First-principles data

ZnLaSi [I4_1md] by MACE-MPA-0 (machine-learned potential) => lowest Γ-point phonon frequency excluding acoustic modes (imaginary reported as negative) 83.44 cm^-1
wurtzite boron monophosphide, ε_[0001] = -0.8%, uniaxial by CAM-B3LYP => calculated minimum direct energy gap 6.576 eV [experimental value: BP (F-43m): smallest direct gap = 4.25 eV (film, photo- and electroreflectance)]
yttrium digermanate [C2/m], -1% equibiaxial strain in (001) by PBEsol (remark: doubtful: two programs disagree under PBEsol) => lowest Γ-point phonon frequency excluding acoustic modes (imaginary reported as negative) 19.64 cm^-1
AlPd2V [Fm-3m] by AM05 (remark: not the ground state; without LO-TO splitting) => highest optical phonon frequency at Γ 274 cm^-1
AlPd2La [P6_3/mmc] by mBEEF => enthalpy of formation -1.00 eV atom⁻¹
AgBa2P [R-3m] by r2SCAN => Debye temperature derived from elastic moduli 166.9 K
Mg3CdS4 [Cmmm] by GW (G0W0 from PBEsol) => calculated band gap 2.78 eV
Ir2NiCo9 [P-62m] by PBEsol+DMFT => calculated band gap 0.00 eV
WYMgSrO6 [Cm] by MACE-MPA-0 (machine-learned potential) => arithmetic mean of the Voigt and Reuss shear moduli 54.23 GPa, VRH Young's modulus 142.6 GPa, Hill-averaged Poisson ratio 0.315, polycrystalline P-wave velocity 5.823 km/s, isotropic aggregate VS 3.028 km/s, Debye temperature derived from elastic moduli 423.8 K
BeNaRb2F6 [Fm-3m] by HSE06 => enthalpy of formation -2.50 eV atom⁻¹
PtTiSSe3 [P3m1] by LDA => density of states N(E) averaged over approximately EF ± 0.2 eV 0.366 states/eV per atom
RhBa4AsBrCl [P2/m], ε_[010] = +1%, uniaxial by LDA => calculated band gap 0.85 eV
MgCdSeS [Pmm2], -1.5% biaxial strain in the (001) plane by r2SCAN => atomic volume 20.1 Å^3/atom
GaO [Immm] by PBEsol => lattice constant a 3.277 Å, unit cell dimension b 3.975 Å, c lattice constant 8.237 Å, density ρ 5.306 g cm⁻³, average nearest-neighbour interatomic distance 1.952 Å, minimum first-shell coordination distance d_min of O 1.952 Å
Al6P3SbAs2 [Cm] by HSE06 => calculated band gap 1.77 eV
BaCaOS [P63mc] by PBEsol => lowest Γ-point phonon frequency excluding acoustic modes (imaginary reported as negative) 49.34 cm^-1, average ε∞ 4.056, orientationally averaged refractive index in the long-wavelength limit 2.014, refractive index difference ne − no -0.011